DFT-r2SCAN gives a neutral In-on-Al antisite (site 1 of 2) in ScInAl2O6 (space group R3) (40-atom cell, from the pure elements) (remark: doubtful) a defect formation enthalpy ΔH_f of 4.42 eV. DFT-PBEsol predicts that a neutral Sn vacancy (6-fold site) in spinel Sn3N4 (space group Fd-3m) (28-atom cell) has a computed HOMO-LUMO energy gap ΔE_HL of 0.000 eV. DFT-PBE gives the neutral point defect Ge_Sn (next to 3 Si and 1 Sn) in Sn3GeSi2 (space group #156) (24-atom simulation cell, with respect to the elemental phases) a defect formation enthalpy ΔH_f of 0.07 eV. DFT-r2SCAN predicts that the (001) surface of rock-salt NbC (space group Fm-3m) (13.4 Å film) has a WF of 3.66 eV. Experimentally, NbC (Fm-3m) has a work function of 4.1 eV. DFT-PBEsol predicts that the neutral point defect Nb_Al in Al2Ru4NbTi (space group #166) (32-site supercell) (remark: doubtful) has a density of states within about 0.4 eV of the Fermi energy of 0.300 states/eV per atom. HSE06@PBE predicts that the (010) surface of GeSiO4 (space group Cc) (8.9 Å film) has a computed band gap of 3.23 eV. DFT-r2SCAN gives Ga2TlLa3In3 (space group #143) a density of states within about 0.4 eV of the Fermi energy of 0.537 states/eV per atom. rVV10 gives a two-dimensional crystal of r-boron nitride (space group #160) (number of layers: 2) a computed direct band gap of 4.535 eV. When BN (hexagonal (layered), P63/mmc) is measured, the smallest direct gap is 6.42 eV (film, 300 K, photocurrent excitation spectroscopy). DFT (LDA) predicts that a (11-20) slab of BeK4PAs (space group #160) (film thickness 8.5 Å) (remark: doubtful: it includes the strain energy of another functional's geometry) has a surface energy of 0.45 J/m2. DFT-PBEsol gives a (10-10) slab of wurtzite magnesium oxide (film thickness 5.7 Å) a surface energy of 1.34 J/m2. Experimentally, MgO (Fm-3m) has a mean surface energy of 1 J/m² (298 K, in vacuum). DFT-r2SCAN predicts that P-gold(I) bromide has a computed maximum bandgap in the neighbourhood of the Fermi energy of 1.773 eV and a computed HOMO-LUMO energy gap ΔE_HL of 1.773 eV. DFT-PBE gives the neutral point defect V_Te (next to 4 Mg) in MnMg3Te4 (space group #115) (32-atom simulation cell, with respect to the elemental phases) a defect formation enthalpy ΔH_f of 3.59 eV. DFT-PBEsol predicts that Al5P3As2 (space group #44) has a formation enthalpy of -0.52 eV/atom. MACE-MPA-0 (machine-learned potential) predicts that the neutral point defect C_i in Ta3HfC4 (space group #166) ((111) biaxial strain ε = +3%, 32-atom cell, relative to the pure elements) has a defect formation enthalpy ΔH_f of 3.84 eV. DFT-r2SCAN predicts that Al substituting for Sn (site 2 of 2) in Cu2Cd3Sn3O8 (space group C2) (1 in 6) has a substitutional energy of -2.37 eV. DFT-PBE gives the point defect Ga_Sn in Sn4GeC3 (space group #215) (dopant: Ga, 12.5%) a computed HOMO-LUMO energy gap ΔE_HL of 0.000 eV. r²SCAN+D3(BJ) predicts that Cl substituting for S (site 2 of 2) in Sn3S2Se4 (space group P3m1) (25% Cl) (remark: doubtful) has a total spin moment m_s of the cell of 0.278 μ_B and a largest local spin magnetic moment μ_spin of 0.067 μ_B. rev-vdW-DF2 predicts that a two-dimensional crystal of silicon diphosphide (SiP2) (space group #55) (number of layers: 2) has an ionization potential (IP) of 5.39 eV. HSE06@PBE gives a (0001) slab of beta-silicon nitride (film thickness 7.3 Å) a CBM depth below vacuum of 3.40 eV. In experiments on Si3N4 (amorphous), the electron affinity is 2.1 eV. HSE06@PBE gives tetragonal zirconia a computed maximum bandgap in the neighbourhood of the Fermi energy of 6.059 eV and a computed HOMO-LUMO energy gap ΔE_HL of 6.059 eV. In the lab, it shows a band gap of 5.8 eV (tetragonal). DFT-PBEsol predicts that the neutral point defect V_Se (3-fold site) in lacunar spinel GaMo4Se8 (26-site supercell) (remark: doubtful) has a density of states within about 0.4 eV of the Fermi energy of 0.378 states/eV per atom. DFT-PBEsol gives a (010) slab of yttrium tantalate (YTaO4) (space group #14) (film thickness 4.9 Å) a computed band gap of 4.33 eV. Measurements on YTaO4 (phase not stated) find an optical gap of 5.1 eV (undoped, absorption and luminescence spectra). rev-vdW-DF2 gives the (10-10) surface of Ta5NbN6 (space group P-62m) (13.5 Å film) (remark: doubtful: it includes the strain energy of another functional's geometry) a surface energy of 3.57 J/m2. DFT-PBE predicts that Ga2InAlO6 (space group #146) has an energy relative to the composition-weighted average of AlIn3O6 and AlGa3O6 in their R3 forms of 15.36 meV atom⁻¹.